Simulation summary

Crystal; Space group; System; Method; Remark; Highest phonon wavenumber at q = 0 (without LO–TO splitting) [cm⁻¹]; measured
K2Al2O2TeS; Pmm2; -; SevenNet-0 (machine-learned potential); without LO-TO splitting; 591; -
Zr2TiCN2; P3m1; -; PET-OMAD-S (machine-learned potential); without LO-TO splitting; 617; -
Hf3AuN; Pm-3m; -; DFT (PBEsol); without LO-TO splitting; 605; -
IrSbP; P21/c; -; SevenNet-0 (machine-learned potential); without LO-TO splitting; 354; -
V3IrN; Pm-3m; -; r2SCAN meta-GGA; without LO-TO splitting; 721; -
MgIrLi2; I4/mmm; -; r2SCAN meta-GGA; without LO-TO splitting; 446; -
Pb2TiRuO6; P4/mmm; -; MACE-MPA-0 (machine-learned potential); without LO-TO splitting; 621; -
UNi5Al2; I4/mmm; -; MACE-MPA-0 (machine-learned potential); without LO-TO splitting; 354; -
ZnSiO3 (zinc metasilicate); R32; biaxially strained by -1.5% in the (0001) plane; DFT (PBEsol); without LO-TO splitting; 820; -
Ti2Ge2Te7; C2/m; -; PET-OMat-S (machine-learned potential); without LO-TO splitting; 237; -
BaHSeBr; P6_3mc; -; HSE06 hybrid DFT; without LO-TO splitting; 2465; -
CrMn2AuN; P4/mmm; -; PET-OMat-S (machine-learned potential); without LO-TO splitting; 584; -
TaO2 (tantalum dioxide); I4_1/a; -; MACE-MPA-0 (machine-learned potential); without LO-TO splitting; 669; -
Ba2SnZr3O9; P4/mmm; -; MACE-MPA-0 (machine-learned potential); without LO-TO splitting; 747; -
monoclinic lanthanum dititanate; -; -; DFT (PBEsol); without LO-TO splitting; 781; -
ordered Ba0.5Sr0.5AuSF; P4mm; -; SevenNet-0 (machine-learned potential); without LO-TO splitting; 288; -
GeC; P63/mmc; -1.2% uniaxial strain along [0001]; r²SCAN+rVV10; without LO-TO splitting; 868; -
ordered K0.5Na0.5TaO3; Amm2; under 5 GPa pressure; DFT (PBEsol); without LO-TO splitting; 911; -
Hf2MoPb; P4/mmm; -; DFT (PBEsol); without LO-TO splitting; 189; -
Ta4CoRh; F-43m; -; HSE06 hybrid DFT; "not the ground state; doubtful; without LO-TO splitting"; 329; -
Ba2AlO4; I4/mmm; -; SevenNet-l3i5 (machine-learned potential); without LO-TO splitting; 504; -
ordered PbS0.25Se0.5Te0.25; F222; -; GFN1-xTB (tight binding); without LO-TO splitting; 222; -
La2NiCuGe2; P-6m2; -; MACE-MPA-0 (machine-learned potential); without LO-TO splitting; 198; -
MgCd3Zn2Te6; P3m1; -; r2SCAN meta-GGA; without LO-TO splitting; 278; -
double perovskite Ba2CdWO6; Fm-3m; -; r2SCAN meta-GGA; without LO-TO splitting; 846; highest zone-centre phonon = 845 cm⁻¹ (powder, Raman)
CoPdCu4Zn6; I4/mmm; -; DFT (PBEsol); without LO-TO splitting; 245; -
MgTiGa2; P4/mmm; -; HSE06 hybrid DFT; without LO-TO splitting; 327; -
Sc2S2Te; P-3m1; -; PET-OMat-S (machine-learned potential); without LO-TO splitting; 300; -
Ta5Ti3; Im-3m; on the lattice of Ta5W3; HSE06 hybrid DFT; without LO-TO splitting; 228; -
Hf3Fe4Ga; R-3m; -; rVV10; without LO-TO splitting; 242; -
Mn4Fe2GaSn; Pmmm; -; DFT (PBEsol); without LO-TO splitting; 304; -
U3Si2Ge2; I4/mmm; -; MACE-MPA-0 (machine-learned potential); without LO-TO splitting; 324; -